With HSE06, we obtain for K2Na2BaSrO4 in P-3m1 a calculated band gap of 2.8 eV.
With HSE06, we obtain for Ca2LaMoO5N in P21 a calculated band gap of 3.4 eV.
Calculations on RbZr2N3 in P-3m1 with HSE06 yield a calculated band gap of 2.5 eV.
With HSE06, we obtain for GaAl3N4 in I-42m a calculated band gap of 4.6 eV. Experiment gives Al0.75Ga0.25N (alloy, wurtzite, P63mc) a band gap of 5.25 eV (film, 300 K, deep-UV photoluminescence).